Simulation summary

[PBEsol] ordered Sn0.5Si0.5O2 [I4_1md]: hole conductivity effective mass (directional harmonic mean) = 1.372 mₑ, VRH shear modulus G = 95.51 GPa, E_VRH = 249.7 GPa, c11 = 412.1 GPa, c12 = 11.70 GPa
[GW (G0W0@PBE)] BN [F-43m], -2% biaxial strain in the (001) plane: calculated E_g^dir = 10.99 eV; vs experimental value: BN (hexagonal (layered), P63/mmc): smallest direct gap 6.42 eV (film, 300 K, photocurrent excitation spectroscopy)
[LDA] ordered Sn0.25Si0.5Ge0.25O2 [C2], +2.4% uniaxial strain along [010]: calculated E_g^dir = 3.308 eV
[PBE] wurtzite gallium arsenide [P6_3mc] (remark: doubtful: the gap is so narrow that the bands may be crossed or inverted): calculated E_g^dir = 0.144 eV; vs experimental value: GaAs (cubic, F-43m): band gap 1.4 eV (298 K)
[GW (G0W0@PBE)] InAlSb2 [P3m1], -1% uniaxial strain along [11-20]: calculated E_g^dir = 0.904 eV
[PET-OMat-S (machine-learned potential)] MgLa2WO6 [R-3], +3.6% biaxial strain in the (11-20) plane, other dimensions held: elastic strain energy = 20.31 meV per atom, average in-plane stress (tensile positive) = 6.937 GPa
[rigid-ion Morse (force field)] titanium orthosilicate (TiSiO4) [C2], +1.5% biaxial strain in the (001) plane: elastic strain energy = 5.422 meV per atom, average in-plane stress (tensile positive) = 2.878 GPa
[LDA+SOC] NbSSe [P6_3mc], on the lattice of MoSSe: calculated energy band gap = 0.00 eV